First-principles data

PW91 run on Zr2Si3C3Sn2 (P3m1) finished: density of states within about 0.2 eV of the Fermi level = 0.528 states/eV per atom
DFT (PBE) run on ferroelectric LN (#161), (0001) plane strained biaxially by -0.75% finished: volume = 10.8 Å³ per atom [experiment: unstrained LiNbO3 (R3c): volume = 10.63 Å³/atom (293 K, diffraction)]
MACE-MPA-0 (machine-learned potential) run on ordered NbAs0.5P1.5 (#8) (remark: without LO-TO splitting) finished: top optical phonon = 343 cm⁻¹
PET-OMat-S (machine-learned potential) run on Zn2CdHgTe4 (Cm) finished: bulk modulus = 38 GPa
DFT (PBEsol) run on Nb2SnGeO8 (Cmm2) finished: energy of formation = -2.17 eV per atom
DFT (PBE) run on KIO3 (potassium iodate) (#1) finished: energy of formation = -0.89 eV per atom [experiment: formation enthalpy = -508 kJ/mol (298 K)]
DFT (PBE) run on GaSc5N6 (#12) finished: volume = 11.3 Å³ per atom
DFT (PBEsol) run on ZnPbTe2 (#115) finished: lowest optical phonon at the zone centre (negative if imaginary) = 33.03 cm⁻¹
PET-OMAD-S (machine-learned potential) run on SnSi5 (#156) finished: elastic constant C44 = 32.33 GPa, Poisson's ratio (Hill average) = 0.285, Vickers hardness (empirical estimate) = 5.731 GPa, longitudinal speed of sound in a polycrystal = 6.244 km/s, transverse speed of sound in a polycrystal = 3.424 km/s, elastic Debye temperature = 404.6 K
r2SCAN meta-GGA run on TaWCN (P-6) finished: density = 14.29 g/cm³, mean distance to the nearest neighbour = 2.072 Å, lattice constant a = 5.227 Å, lattice constant c = 5.757 Å, mean distance from the W site to its first shell of neighbours = 2.116 Å
PBE+U run on Zn3MnP2O9 (#12) finished: lattice constant a = 10.24 Å, lattice constant b = 8.304 Å, lattice constant c = 9.802 Å, β of the conventional cell = 121.4 °
DFT (PBEsol) run on ordered Al0.8In0.2N (#166) finished: static permittivity = 23.0
DFT-LDA run on V4S7Se (R3m), on the lattice of Hf4S7Se finished: net moment = 0.33 μB per atom
PET-OMat-S (machine-learned potential) run on NbHfO4 (#7) finished: volume = 11.5 Å³ per atom
SevenNet-0 (machine-learned potential) run on InSc2YN4 (#25), (001) plane strained biaxially by +0.8% finished: energy relative to the unstrained cell = 1.731 meV/atom, mean in-plane stress, positive in tension = 2.718 GPa
PET-MAD-S 1.6 (machine-learned potential) run on SnAgMgLi (#216) finished: shear modulus (Hill average) = 17.78 GPa, Young's modulus (Hill average) = 48.20 GPa, elastic constant C11 = 59.09 GPa, elastic constant C12 = 54.01 GPa, elastic constant C44 = 47.76 GPa, Poisson's ratio (Hill average) = 0.356